HfSiO₄ (space group R3̄m), -1.5% equibiaxial strain in (0001) by PET-MAD-S 1.6 (machine-learned potential) -> mean atomic volume 23 A^3/atom; vs lab value: unstrained HfSiO4 (I41/amd): volume 10.73 Å³/atom (diffraction)
ordered PbZr₀.₅Ti₀.₅O₃ (space group R3m) by r2SCAN meta-GGA -> theoretical band gap E_g 2.9 eV
ordered ZrSe₀.₅S₀.₅ (space group Imm2) by PET-MAD-S 1.6 (machine-learned potential) -> E_form -1.7 eV/atom
RbYF₄ (space group R3̄m) by DFT (PBE) -> theoretical band gap E_g 7.2 eV
PbSnAs2 (space group R3m), on the lattice of PbSnP2 by DFT-LDA -> DOS within ~0.2 eV of E_F 0.194 states/eV per atom, average Fermi velocity 3.579 10⁵ m/s
Nb₃W₄Mo (space group Cmm2) by PET-OMat-S (machine-learned potential) (remark: without LO-TO splitting) -> top zone-centre optical mode 232 cm⁻¹
GeO, sheet by DFT (PBEsol) -> ionization energy 5.6 eV
SnSi₂Ge₃ (space group Imm2) by r2SCAN meta-GGA -> lowest zone-center optical phonon frequency (negative if imaginary) 73.40 cm⁻¹
Sc6InN7 (space group R-3m) by DFT (PBE) -> theoretical direct gap E_g,dir 1.159 eV
InBAs₂ (space group R3m) by DFT-LDA (remark: without LO-TO splitting) -> top zone-centre optical mode 630 cm⁻¹
ordered AlP₀.₅As₀.₅ (space group R3m) by HSE06 hybrid DFT -> theoretical direct gap E_g,dir 2.886 eV
Cs2SiCl2F4 (space group I4/mmm), -0.5% biaxial strain in the (110) plane by vdW-DF-C09 -> mean atomic volume 20 A^3/atom
Co2Cu (space group P-3m1), -1.5% biaxial strain in the (0001) plane by MEAM (force field) -> energy difference ΔE with respect to the unstrained lattice 5.436 meV atom⁻¹, direction-averaged in-plane stress σ_ip (positive for tension) -5.274 GPa
MoReS₄ (space group P3̄m1) by rVV10 -> DOS within ~0.4 eV of E_F 0.450 states/eV per atom
Ag3AuCu2Sn2 (space group Amm2), -0.75% biaxial strain in the (001) plane by PBE+D3(BJ) -> theoretical band gap E_g 0.0 eV
α-Ti by DFT-LDA -> DOS within ~0.2 eV of E_F 1.126 states/eV per atom
SnWO₅ (space group Amm2) by DFT (PBEsol) -> E_form -1.8 eV/atom
ordered Cd₀.₅Mg₀.₅SnO₃ (space group R3) by MACE-MPA-0 (machine-learned potential) -> lowest zone-center optical phonon frequency (negative if imaginary) 115.9 cm⁻¹
Mg2Cd2P2BrCl (space group C2) by PET-OMAD-S (machine-learned potential) -> polycrystalline shear modulus in the Voigt-Reuss-Hill approximation 10.07 GPa, polycrystalline Young's modulus (Hill) 26.80 GPa, polycrystalline Poisson's ratio ν (Hill average) 0.331, longitudinal wave speed c_L in a polycrystal 3.404 km s⁻¹, S-wave velocity of the polycrystalline material 1.712 km s⁻¹, Debye temperature from elastic constants 190.0 K
HfZrMoN₃ (space group Imm2) by DFT (PBE) -> DOS within ~0.2 eV of E_F 0.403 states/eV per atom
ordered Ba₀.₅Sr₀.₅ZrO₃ (space group Imm2) by HSE06 hybrid DFT -> theoretical direct gap E_g,dir 5.200 eV
α-quartz GeO₂, +1.5% [11̄00] uniaxial strain by HSE06@PBE -> theoretical direct gap E_g,dir 5.322 eV; vs lab value: unstrained GeO2 (hexagonal, quartz type, P3121): band gap 6.6 eV
cuprite Cu₂O, +1.5% [111] uniaxial strain by DFT (PBE) -> mean atomic volume 13 A^3/atom; vs lab value: unstrained Cu2O (Pn-3m): volume 12.96 Å³/atom (diffraction)
Ta2NbC3 (space group P-62c), on the lattice of Ta2NbN3 by PET-OMat-S (machine-learned potential) -> polycrystalline shear modulus in the Voigt-Reuss-Hill approximation 133.4 GPa, polycrystalline Young's modulus (Hill) 351.6 GPa, C11 445.7 GPa, C12 257.9 GPa, C13 205.1 GPa, C33 686.8 GPa
Sn2CGe (space group Cm) by DFT (PBE) -> mean atomic volume 22 A^3/atom
LaAlInN₃ (space group P3m1) by DFT (PBEsol) -> ρ 6.985 g/cm3, mean nearest-neighbour distance 2.273 Å, lattice parameter a 3.323 Å, length of lattice vector c 8.021 Å, average of the 6 shortest interatomic distances from the La site 2.481 Å
Y₂Sc₂GaN₅ (space group I4/mmm) by DFT (PBE) -> theoretical band gap E_g 0.3 eV
Sn₂Si₃CGe₄ (space group R3m) by rev-vdW-DF2 -> DOS within ~0.2 eV of E_F 0.132 states/eV per atom
CaAl₂Ge₂ (space group P3̄m1), keeping the CaAl₂Si₂ lattice by DFT (PBEsol) -> DOS within ~0.2 eV of E_F 0.121 states/eV per atom, Drude ħω_p (rms average over x, y and z) 2.089 eV, mean ρ_0 × λ over crystal directions 61.56 10⁻¹⁶ Ω m², ρλ figure of merit for basal-plane transport 52.98 10⁻¹⁶ Ω m², c-axis resistivity–mean free path product 91.05 10⁻¹⁶ Ω m²
ordered K₁.₅Na₀.₅SeO₃ (space group P3̄) by DFT (PBEsol) -> theoretical direct gap E_g,dir 4.607 eV
InBSb₂ (space group R3m) by DFT (PBEsol) -> E_form 0.4 eV/atom
Ru₂Rh (space group Cmcm), -1.6% [100] uniaxial strain by DFT (PBEsol) -> mean atomic volume 13 A^3/atom